Compound & Space group & Case & Method & Remark & Calculated lowest direct bandgap [eV] & lab value \\
\hline
Cu2CdGeTe4 & I-42m & at 2 GPa & r2SCAN0 & doubtful & 1.560 & - \\
Ba$_2$MgF$_6$ & I4/mmm & - & DFT-LDA & - & 6.767 & - \\
CdGa2O4 & P-42m & - & r2SCAN+D4 & - & 2.039 & CdGa2O4 (Fd-3m): band gap = 3.5 eV (powder, diffuse reflectance) \\
CsNaSe & P$\bar{6}$m2 & - & HSE & - & 2.557 & - \\
wurtzite MgSe & P63mc & -1.2% biaxial strain in the (10-10) plane & GW (G₀W₀@r2SCAN) & - & 4.515 & unstrained MgSe (zinc blende, F-43m): band gap = 4.05 eV (300 K) \\
B3 BeS & - & (110)-plane biaxial strain: -1% & QSGW & - & 7.804 & - \\
LuVN$_2$ & P6$_3$/mmc & constrained to the LuNbN$_2$ lattice & HSE & - & 0.564 & - \\
VFe$_4$AlSi$_2$ & R$\bar{3}$m & - & HSE & - & 1.701 & - \\
ordered AlP$_{0.8}$As$_{0.2}$ & I$\bar{4}$m2 & under 3 GPa & DD-RSH-CAM & - & 2.487 & - \\
ordered K$_{0.5}$Na$_{0.5}$MgP & P4mm & - & AM05 & - & 1.470 & - \\
ordered LaHf$_{0.5}$Zr$_{0.5}$NO$_2$ & C2 & - & MS1 & - & 2.930 & - \\
LiICl$_2$ & P6$_3$/mmc & - & DFT-LDA & - & 0.642 & - \\
SnGeSi$_4$ & I$\bar{4}$m2 & biaxially strained by -2.25% in the (001) plane, cell otherwise fixed & r2SCAN0 & - & 1.613 & - \\
Ca$_4$BiTeSBr & I$\bar{4}$m2 & - & r²SCAN & - & 1.509 & - \\
zinc blende BeSe & - & under 10 GPa & DSH & - & 6.586 & BeSe (zincblende, F-43m) at ambient pressure: smallest direct gap = 5.5 eV (direct gap at zone centre) \\
CaSiO$_2$S & P4mm & - & LAK & - & 2.261 & - \\